MnB4 (Pnnm), +1.5% uniaxial strain along [001], other dimensions held; PBEsol+DMFT; largest long-lived d-shell local moment in the paramagnetic state: 0.452 μ_B; largest instantaneous d-shell magnetic moment: 1.794 μ_B; quasiparticle mass renormalization: 1.949
R-Nb2O5, ε_[001] = +2.4%, uniaxial; B3LYP; calculated minimum direct band gap: 4.910 eV; vs measured: unstrained Nb2O5 (orthorhombic, Pbam): band gap 3.5 eV
Cs2BaGe2Te4 (C2/m); GGA-PBEsol; calculated energy band gap: 0.56 eV
UNi2Si2 (P4/nmm); GGA-PBEsol; formation energy from the elements: -0.61 eV atom⁻¹
Ca2LiZn3Al4 (P-4m2); HSE12s; calculated energy band gap: 0.00 eV
Nb2Se (P4/nmm), under biaxial strain of +2% in the (001) plane, other dimensions fixed; GFN1-xTB (tight binding) (remark: doubtful: it relaxed to a cell whose proportions differ from the given one's by over 8%); D(E) averaged from about 0.2 eV below to about 0.2 eV above E_F: 1.437 states/eV per atom; energy relative to the unstrained structure: 8.014 meV atom⁻¹; mean in-plane stress (negative in compression): 3.211 GPa
Mn3Ge (Pm-3m), [001]–[110] shear strain: +1.5%; r²SCAN; net magnetic moment μ: 2.31 μB/atom; vs measured: unstrained Mn3Ge (D0_22, I4/mmm): saturation moment per atom 0.23 μB (298 K, composition Mn3.4Ge)
Mg3Al2SiO8 (Cm), (010)-plane biaxial strain: -0.5%; PET-MAD-S 1.6+D3(BJ) (machine-learned potential); atomic volume: 9.8 Å³ per atom
Fe3Pt (P2/m); PET-OMat-S (machine-learned potential); formation energy from the elements: -0.06 eV atom⁻¹
Cr2TaMoC4 (P2/m); r²SCAN; average Mo-site bond length (6 nearest neighbors): 2.176 Å
Ba2ZnMoO6 (Fm-3m); MGGAC; calculated energy band gap: 2.79 eV
Ca4N2Se (Cmcm), at 10 GPa; r²SCAN; atomic volume: 17.7 Å³ per atom
CaGeSe2O8 (R-3m); r²SCAN; hole effective mass (harmonic mean over directions): 1.478 m_0
La4SnSe3 (I4/mmm), ε_[110] = -1.5%, uniaxial; r²SCAN; average transverse strain: 0.481 %
tetragonal TaRu, ε_[001] = -0.75%, uniaxial; r²SCAN; a: 3.057 Å; cell parameter along the c axis: 3.371 Å; volumetric mass density: 14.87 g/cm^3; average nearest-neighbor distance: 2.741 Å; shortest Ta–X distance (X in the first shell): 2.741 Å; maximum distance from Ta to its first-shell neighbors: 3.371 Å; vs measured: unstrained TaRu (L1_0, P4/mmm): density 14.83 g/cm³; unstrained TaRu (P4/mmm): a = 3.155, c = 3.206 Å (diffraction)
BaSrAl2F10 (Imm2); r²SCAN; atomic volume: 14.9 Å³ per atom